Compound & Symmetry & System & Method & Remark & Calculated band gap [eV] & measured \\
\hline
(100)-oriented CaIn7Pd2 surface & I4/mmm, No. 139 & 6.9 Å thick layer & HSE & - & 0.00 & - \\
(100)-oriented Pt2PuSi2 surface & P4/nmm, No. 129 & 6.3 Å thick layer & SOGGA & not the ground state & 0.00 & - \\
(001)-oriented BaGeIr surface & P213, No. 198 & 10.1 Å thick layer & vdW-DF & - & 0.00 & - \\
NaInSi2O6 & C2/c & - & vdW-DF2 & - & 3.75 & - \\
(110)-oriented inverse Heusler AlCoFe2 surface & - & 6.0 Å thick layer & PBEsol+DMFT & - & 0.00 & - \\
Al2AsBi & I-42d, No. 122 & - & HSE12+SOC & - & 1.26 & - \\
AgC4N3 & Ima2, No. 46 & sheet, 1-layer & DFT-LDA & - & 3.30 & - \\
Sc4Sb3AsO12 & R3m & - & HSE & - & 4.81 & - \\
GaInSTe & Pm, No. 6 & - & HSE06+D3(BJ) & - & 1.06 & - \\
AgBaBiTe3 & P21/m, No. 11 & - & GGA-PBEsol & - & 0.69 & - \\
CuGaNiRh & - & (110) film, thickness t ≈ 8 Å & GGA-PBEsol & - & 0.00 & - \\
CdHgMg2Se4 & Cm, No. 8 & - & HSE & - & 1.42 & - \\
Hf5NbIn2 & I4/mmm & (100) surface, 8.7 Å film & GGA-PBEsol & - & 0.00 & - \\
(001)-oriented C3Ti3V surface & Cmcm, No. 63 & 8.6 Å thick layer & DFT-LDA & - & 0.00 & - \\
FeCoAl2 & Fm-3m & (110) surface, 4.0 Å film & r²SCAN & - & 0.00 & - \\
AgZn2Zr & Cmcm, No. 63 & - & SG4 & - & 0.00 & - \\
AgRbS2Zn & Cmme, No. 67 & - & HSE & - & 2.91 & AgRbS2Zn (alloy, I4/mmm): band gap = 2.05 eV (UV-vis diffuse reflectance) \\
BaF6Si & R-3m, No. 166 & - & HSEsol+SOC & - & 9.90 & - \\
InKSe & Cmcm, No. 63 & - & HSE & - & 0.57 & - \\
(010)-oriented MoNb2W2 surface & Fmm2, No. 42 & 6.8 Å thick layer & HSE & - & 0.00 & - \\
(100)-oriented Cu7Pd3 surface & C2/m, No. 12 & 12.9 Å thick layer & HSE & - & 0.00 & - \\
NaIO3 & Pnma & (100) surface, 9.6 Å film & HSEsol & - & 5.04 & - \\
AuGaSe2 & P42/m & (101) surface, 8.8 Å film & HSE & - & 3.04 & - \\
AuCoNa2O4 & Amm2, No. 38 & - & HSE & not the ground state & 3.11 & - \\